Simulation summary

Q: What does HSE06@PBE give for SnSiO4 [P2_1] (+1% biaxial strain in the (010) plane)?
A: The calculated lowest direct bandgap is 4.362 eV.

Q: What does DFT-PBEsol give for MgZn2O3 [Cmc2_1]?
A: The calculated lowest direct bandgap is 1.583 eV.
Measurements on MgZn2O3 (alloy, P63mc) find a band gap of 3.99 eV (film, optical transmission).

Q: What does r²SCAN+D3(BJ) give for In4Se3S [R3m] (-2.4% biaxial strain in the (0001) plane)?
A: The calculated lowest direct bandgap is 1.081 eV.

Task: estimate the DFT-PBE result for Ge7Si3 [R3m] (+1% biaxial strain in the (11-20) plane).
Answer: calculated lowest direct bandgap 0.253 eV

Task: estimate the DFT-r2SCAN result for SiSe2 [P3_121].
Answer: calculated lowest direct bandgap 2.182 eV

Task: estimate the DFT-PBEsol result for wurtzite ZnTe (-0.5% biaxial strain in the (0001) plane).
Answer: calculated lowest direct bandgap 1.057 eV
Measurements on ZnTe (P63mc) find a band gap of 2.3 eV (nanostructure, micro-photoluminescence of single nanowires at room temperature).

Task: estimate the HSE03 result for MgZnBi4O12 [Pm] (+0.8% biaxial strain in the (001) plane).
Answer: calculated lowest direct bandgap 0.803 eV

Task: estimate the DFT-PBEsol result for MgLa4P4O [P-43m].
Answer: calculated lowest direct bandgap 0.150 eV

Q: What does HSE06@PBE give for zinc-blende GeC (+2% biaxial strain in the (001) plane)?
A: The calculated lowest direct bandgap is 4.123 eV.

Task: estimate the LAK result for PbTiO2S [Pmm2] (at 3 GPa) (remark: doubtful: it relaxed to a cell whose proportions differ from the given one's by over 8%).
Answer: calculated lowest direct bandgap 1.901 eV

Task: estimate the DFT-PBEsol result for GeSi5C6 [P31m] (on the lattice of SnSi5C6).
Answer: calculated lowest direct bandgap 2.291 eV

Q: What does GFN1-xTB (tight binding) give for 4H-SiC [P63mc] (started as P63mc (form 1))?
A: The calculated lowest direct bandgap is 3.118 eV.
When SiC (3C, F-43m) is measured, the smallest direct gap is 5.8 eV (X5v-X1c critical point transition, assigned with band calculation, reflectivity).

Q: What does HSE06@PBE give for Mg2ZnO3 [C2/m] (-2% biaxial strain in the (010) plane)?
A: The calculated lowest direct bandgap is 5.142 eV.

Q: What does HSE06@PBE give for LiCaN [Pnma] (-2% biaxial strain in the (001) plane)?
A: The calculated lowest direct bandgap is 2.587 eV.

Q: What does DFT-PBE give for SrGa2HfO6 [Imm2]?
A: The calculated lowest direct bandgap is 3.127 eV.

Q: What does optB88-vdW give for GeSi3C3Sn [C2] (+1.5% biaxial strain in the (001) plane)?
A: The calculated lowest direct bandgap is 0.747 eV.

Task: estimate the DFT-HSE06 result for Y3Sc2InN6 [P3m1].
Answer: calculated lowest direct bandgap 2.078 eV

Q: What does DFT (LDA) give for GaAlO3 [R3c] (+3% uniaxial strain along [0001])?
A: The calculated lowest direct bandgap is 3.647 eV.
When GaAlO3 (alloy, R-3c) is measured, the band gap is 6.45 eV (film, XPS energy-loss onset).

Q: What does GW (G₀W₀@PBE) give for Li2ZrMoO6 [R3]?
A: The calculated lowest direct bandgap is 4.939 eV.

Task: estimate the GLLB-SC result for ZrSiC2 [P6_3mc] (-3% biaxial strain in the (0001) plane, other dimensions held).
Answer: calculated lowest direct bandgap 1.694 eV

Task: estimate the vdW-DF-cx result for WSSe [Cm] (+1.5% uniaxial strain along [010]).
Answer: calculated lowest direct bandgap 1.417 eV
When WSSe (alloy, P63/mmc) is measured, the optical gap is 1.77 eV (1 layer, micro-photoluminescence peak).

Q: What does PBEsol0 give for Sc2Ge2Se2S3 [P3m1] (-0.5% biaxial strain in the (0001) plane)?
A: The calculated lowest direct bandgap is 1.976 eV.

Q: What does DFT-PBE give for zinc-blende BP [F-43m]?
A: The calculated lowest direct bandgap is 3.413 eV.
When BP (F-43m) is measured, the smallest direct gap is 4.25 eV (film, photo- and electroreflectance).

Q: What does DFT-HSE06 give for Mg5HgSe2Te4 [P3m1]?
A: The calculated lowest direct bandgap is 1.351 eV.

Q: What does DFT (LDA) give for TiPtS2Se2 [P2/m] (remark: doubtful: the gap is so narrow that the bands may be crossed or inverted)?
A: The calculated lowest direct bandgap is 0.323 eV.

Task: estimate the DFT-PBE result for Ge3SiO8 [C2].
Answer: calculated lowest direct bandgap 3.613 eV

Task: estimate the DFT-PBE result for WMoS4 [Cm] (-3.6% biaxial strain in the (100) plane, other dimensions held).
Answer: calculated lowest direct bandgap 1.367 eV
As measured, unstrained WMoS4 (alloy, P63/mmc) has a smallest direct gap of 1.92 eV (80 K, reflectance).

Q: What does GW (G₀W₀@PBE) give for 2H-GaP?
A: The calculated lowest direct bandgap is 1.897 eV.
Measurements on GaP (wurtzite, P63mc) find a band gap of 2.13 eV (nanostructure, 4 K).

Task: estimate the HSE06@PBE result for MgGeN2 [I-42d].
Answer: calculated lowest direct bandgap 3.907 eV
In experiments on MgGeN2 (Pna21), the band gap is 4.28 eV (film, optical transmittance).

Task: estimate the WC result for Sn3GeO8 [Cmmm] (-3% uniaxial strain along [001]).
Answer: calculated lowest direct bandgap 0.768 eV

Task: estimate the GLLB-SC result for rutile SnO2 (at 12 GPa).
Answer: calculated lowest direct bandgap 3.763 eV
Experimentally, SnO2 (rutile, P42/mnm) at ambient pressure has a band gap of 3.7 eV.

Task: estimate the DFT-PBEsol result for PbCdSe2 [R3m].
Answer: calculated lowest direct bandgap 1.426 eV